Simulation summary

Measurements on GaSe (P-6m2) find a refractive index of 2.993 (at 630 nm, in the basal plane, quoted from Abdullaev 1975) and a refractive index of 2.506 (at 1000 nm, along c, Mueller-matrix imaging ellipsometry). 2H epsilon-GaSe was studied in r2SCAN and r2SCAN+rVV10, where its refractive indices for light polarised (across c) equals 2.724 and its refractive indices for light polarised (along c) equals 2.392.
ordered CdTe0.75Se0.25 [No. 25] was studied in r2SCAN and r2SCAN+rVV10, where its refractive indices for light polarised (along a) equals 2.707, its refractive indices for light polarised (along b) equals 2.711 and its refractive indices for light polarised (along c) equals 2.704.
Measurements on SbO2 (Pna21) find a refractive index of 2 (cervantite, at 589 nm, single value listed). Within DFT-r2SCAN, α-SbO2 is found to have a refractive indices for light polarised (along a) of 2.232, a refractive indices for light polarised (along b) of 2.110 and a refractive indices for light polarised (along c) of 2.230.
MgZnSe2 [P3m1] was studied in r2SCAN and r2SCAN+rVV10, where its refractive indices for light polarised (across c) equals 2.297 and its refractive indices for light polarised (along c) equals 2.272.
melilite-type Nd2Be2SiO7 was studied in DFT-r2SCAN, where its refractive indices for light polarised (across c) equals 1.881 and its refractive indices for light polarised (along c) equals 1.841.
Within DFT-r2SCAN, SbSeS5 [P1] is found to have a refractive indices for light polarised (at θ = 80° from z and φ = −129° from x) of 2.250, a refractive indices for light polarised (at θ = 17° from z and φ = 105° from x) of 2.432 and a refractive indices for light polarised (at θ = 76° from z and φ = −37° from x) of 2.516.
hexagonal YGaO3 [No. 185] was studied in DFT-r2SCAN, where its refractive indices for light polarised (across c) equals 1.974 and its refractive indices for light polarised (along c) equals 1.979.
GePN3 [No. 4] was studied in DFT-r2SCAN, where its refractive indices for light polarised (at θ = 88° from z and φ = 0° from x) equals 2.027, its refractive indices for light polarised (along b) equals 2.060 and its refractive indices for light polarised (at θ = 2° from z and φ = 180° from x) equals 2.171.
Within r2SCAN and r2SCAN+rVV10, ordered Cd0.25Zn0.75Se [No. 38] is found to have a refractive indices for light polarised (along a) of 2.539, a refractive indices for light polarised (along b) of 2.546 and a refractive indices for light polarised (along c) of 2.543.
Experimentally, CdGa2Te4 (I-4) has a refractive index of 3 (spectroscopic ellipsometry). defect chalcopyrite CdGa2Te4 [No. 82] was studied in r2SCAN and r2SCAN+rVV10, where its refractive indices for light polarised (across c) equals 2.940 and its refractive indices for light polarised (along c) equals 2.966.
CsPO2N2H4 [No. 96] was studied in DFT-r2SCAN, where its refractive indices for light polarised (across c) equals 1.605 and its refractive indices for light polarised (along c) equals 1.595.
SrCaMgP2 [No. 36] was studied in r2SCAN and r2SCAN+rVV10, where its refractive indices for light polarised (along a) equals 2.671, its refractive indices for light polarised (along b) equals 2.650 and its refractive indices for light polarised (along c) equals 2.665.
Zn2GeTe4 [No. 121] was studied in DFT-r2SCAN, where its refractive indices for light polarised (across c) equals 3.066 and its refractive indices for light polarised (along c) equals 3.138.
Within DFT-r2SCAN, SrCaSeS [R3m] is found to have a refractive indices for light polarised (across c) of 2.169 and a refractive indices for light polarised (along c) of 2.167.
Within r2SCAN and r2SCAN+rVV10, ZnIn2Te4 [I-42m] is found to have a refractive indices for light polarised (across c) of 2.956 and a refractive indices for light polarised (along c) of 2.966.
Within DFT-r2SCAN, SrSnTa2O7 [No. 119] is found to have a refractive indices for light polarised (across c) of 2.230 and a refractive indices for light polarised (along c) of 2.276.
ordered W0.5Mo0.5O3 [No. 160] was studied in DFT-r2SCAN, where its refractive indices for light polarised (across c) equals 2.342 and its refractive indices for light polarised (along c) equals 2.129.
Pb2NbO2(SeO3)2Cl [No. 4] was studied in DFT-r2SCAN, where its refractive indices for light polarised (at θ = 71° from z and φ = 180° from x) equals 1.945, its refractive indices for light polarised (at θ = 19° from z and φ = 0° from x) equals 2.077 and its refractive indices for light polarised (along b) equals 2.146.
Within DFT-r2SCAN, MgGe(SO4)3 [R3c] is found to have a refractive indices for light polarised (across c) of 1.581 and a refractive indices for light polarised (along c) of 1.588.
LaCoTeO6 [P312] was studied in r2SCAN and r2SCAN+U, where its refractive indices for light polarised (across c) equals 2.167 and its refractive indices for light polarised (along c) equals 1.985.
Within DFT-r2SCAN, CdC7H2O6·3H2O [No. 1] is found to have a refractive indices for light polarised (at θ = 70° from z and φ = −126° from x) of 1.479, a refractive indices for light polarised (at θ = 82° from z and φ = 141° from x) of 1.734 and a refractive indices for light polarised (at θ = 22° from z and φ = 30° from x) of 1.797.
SrLa2F8 [No. 8] was studied in DFT-r2SCAN, where its refractive indices for light polarised (at θ = 11° from z and φ = 0° from x) equals 1.530, its refractive indices for light polarised (at θ = 79° from z and φ = 180° from x) equals 1.580 and its refractive indices for light polarised (along b) equals 1.583.
C12H24CaCl2N6O7 [No. 5] was studied in DFT-r2SCAN, where its refractive indices for light polarised (at θ = 30° from z and φ = 0° from x) equals 1.526, its refractive indices for light polarised (along b) equals 1.616 and its refractive indices for light polarised (at θ = 60° from z and φ = 180° from x) equals 1.641.
MgInAlSe4 [No. 82] was studied in DFT-r2SCAN, where its refractive indices for light polarised (across c) equals 2.311 and its refractive indices for light polarised (along c) equals 2.348.
Within DFT-r2SCAN, BiInSe3 [R3m] is found to have a refractive indices for light polarised (across c) of 3.626 and a refractive indices for light polarised (along c) of 3.124.
Ag2Al2Te3S [No. 5] was studied in DFT-r2SCAN, where its refractive indices for light polarised (at θ = 88° from z and φ = 180° from x) equals 2.622, its refractive indices for light polarised (at θ = 2° from z and φ = 0° from x) equals 2.685 and its refractive indices for light polarised (along b) equals 2.687.
Within DFT-r2SCAN, Y4O4S3 [No. 38] is found to have a refractive indices for light polarised (along a) of 2.655, a refractive indices for light polarised (along b) of 2.223 and a refractive indices for light polarised (along c) of 2.105.
Within r2SCAN and r2SCAN+rVV10, BaAu2GeSe2S2 [C2] is found to have a refractive indices for light polarised (along b) of 2.466, a refractive indices for light polarised (at θ = 40° from z and φ = 0° from x) of 2.575 and a refractive indices for light polarised (at θ = 50° from z and φ = 180° from x) of 2.766.
TeS [P1] was studied in DFT-r2SCAN, where its refractive indices for light polarised (at θ = 85° from z and φ = 100° from x) equals 3.069, its refractive indices for light polarised (at θ = 78° from z and φ = 9° from x) equals 3.332 and its refractive indices for light polarised (at θ = 13° from z and φ = −147° from x) equals 3.861.
Ba2MoO5 [No. 1] was studied in DFT-r2SCAN, where its refractive indices for light polarised (at θ = 90° from z and φ = −99° from x) equals 1.795, its refractive indices for light polarised (at θ = 89° from z and φ = 171° from x) equals 1.818 and its refractive indices for light polarised (at θ = 1° from z and φ = −4° from x) equals 1.857.
Within DFT-r2SCAN, MgGa2SnN4 [No. 121] is found to have a refractive indices for light polarised (across c) of 2.381 and a refractive indices for light polarised (along c) of 2.417.
Within DFT-r2SCAN, SrCa3Hf4O12 [No. 6] is found to have a refractive indices for light polarised (along b) of 2.013, a refractive indices for light polarised (at θ = 52° from z and φ = 180° from x) of 2.022 and a refractive indices for light polarised (at θ = 38° from z and φ = 0° from x) of 2.028.